* CaZnGeS4 [I-4]: HSE06 computed E_g 3.10 eV
* In2PAs [R3m], +2% isotropic strain within the (0001) plane: HSE06 computed E_g 0.57 eV
* Pd2AgAs [Fm-3m], in the unit cell of Pd2AgSb: HISS computed E_g 0.00 eV
* Mg2CdHgS2Se2 [Pmm2], -1.5% isotropic strain within the (010) plane: DD-r2SCANH+SOC computed E_g 2.48 eV
* Sr6As3P [Cm]: HSE06 (remark: doubtful: it relaxed to a cell whose proportions differ from the given one's by over 8%) computed E_g 1.82 eV
* Ruddlesden–Popper K2SrTa2O7, P = 3 GPa: r²SCAN computed E_g 2.63 eV [measured: K2SrTa2O7 (I4/mmm) at ambient pressure: band gap 3.8 eV (powder, diffuse reflectance)]
* ScAl2N3 [P-6m2], -1.5% uniaxial strain along [1-100]: MGGAC computed E_g 3.18 eV
* MgY3Si2 [P4/mmm]: r²SCAN computed E_g 0.00 eV
* gallium mononitride [P42/mnm], P = 4 GPa: GW (G0W0@HSE06) computed E_g 3.73 eV [measured: GaN (2H, P63mc) at ambient pressure: band gap 3.4 eV]
* NaAlAsH [P63mc], uniaxially strained by -2% along [11-20]: evGW@r2SCAN computed E_g 3.30 eV
* Mg2Cd3Se2Te3 [Imm2], P = 2 GPa: r²SCAN computed E_g 1.66 eV
* dititanium trioxide [C2/m]: HSE06 (remark: doubtful: it relaxed to a cell whose proportions differ from the given one's by over 8%) computed E_g 0.79 eV [measured: Ti2O3 (corundum, R-3c): band gap 0.2 eV (298 K)]